First-principles data

With r2SCAN+U, we obtain for Mg1 O3 Th1 [Pnma] (no spin) a V/N of 12.3 Å3/atom.

Experiment gives Cl2 Zr1 (R3m) a volume of 21.33 Å³/atom (diffraction). With r2SCAN+D4, we obtain for Cl2 Zr1 [C2/m] a V/N of 22.4 Å3/atom.

In experiments on BiInO3 (Pna21), the volume is 13.99 Å³/atom (diffraction). With r²SCAN, we obtain for orthorhombic perovskite BiInO3 [Pna2_1] a V/N of 14.2 Å3/atom.

Calculations on O4 Sc1 W1 [Pmc2_1] with r2SCAN+U yield a V/N of 13.0 Å3/atom.

As measured, B1 Cr1 O3 (R-3c) has a volume of 8.59 Å³/atom (diffraction). Calculations on B1 Cr1 O3 [C2/m] with PBE yield a V/N of 8.8 Å3/atom.

With r2SCAN+U, we obtain for Ag1 Ba3 Co1 Fe1 O8 [Cm] a V/N of 15.6 Å3/atom.

Calculations on K1 Li6 O6 Ta1 [R-3m] with r²SCAN yield a V/N of 9.9 Å3/atom.

With r²SCAN, we obtain for Mn1 Os3 Ru1 [Cmcm] a V/N of 13.6 Å3/atom.

With rev-vdW-DF2, we obtain for HgGaCl4 [P-1] a V/N of 27.4 Å3/atom.

Measurements on CdAl2S4 (I-4) find a volume of 22.82 Å³/atom (diffraction). Calculations on defect chalcopyrite CdAl2S4 [I-4] with r2SCAN+rVV10 yield a V/N of 22.3 Å3/atom.

With PBE, we obtain for Br6 K2 Ti1 [Fm-3m] a V/N of 33.3 Å3/atom.

With PBE, we obtain for CsMnGeTe4 [I222] a V/N of 44.5 Å3/atom.

Calculations on Br2 C3 O4 Ru1 [Cm] with r2SCAN+rVV10 yield a V/N of 18.8 Å3/atom.

In experiments on Ge1 Li2 O3 (Cmc21), the volume is 10.66 Å³/atom (diffraction). Calculations on Ge1 Li2 O3 [Cmc2_1] with PBE yield a V/N of 11.0 Å3/atom.

Calculations on Ca2 Fe1 O6 Rh1 [P2_1/c] with r2SCAN+U yield a V/N of 11.3 Å3/atom.

Calculations on TmScTeS2 [Pmmn] with r²SCAN yield a V/N of 27.0 Å3/atom.

With r²SCAN, we obtain for Ba1 Ca1 [P4/mmm] a V/N of 54.5 Å3/atom.

When BaCuFeF7 (Cc) is measured, the volume is 13.19 Å³/atom (diffraction). With PBE, we obtain for BaCuFeF7 [Imma] a V/N of 16.4 Å3/atom.

In experiments on Lu1 O4 Ta1 (P2/c), the volume is 11.92 Å³/atom (diffraction). Calculations on Lu1 O4 Ta1 [P2_1] with r²SCAN yield a V/N of 11.6 Å3/atom.

With r²SCAN, we obtain for HfWRe [Cmcm] a V/N of 17.7 Å3/atom.

Calculations on Ca2Ni3F15 [P1] with r2SCAN+U yield a V/N of 12.4 Å3/atom.

Calculations on As1 Ba1 F1 Rh1 [P4/nmm] with r²SCAN yield a V/N of 20.6 Å3/atom.

With r²SCAN, we obtain for Ca3La2GeSb3 [P63/mcm] a V/N of 31.8 Å3/atom.

As measured, Na2TiCl4 (Pbam) has a volume of 22.92 Å³/atom (diffraction). With PBE, we obtain for Na2TiCl4 [Pbam] a V/N of 23.0 Å3/atom.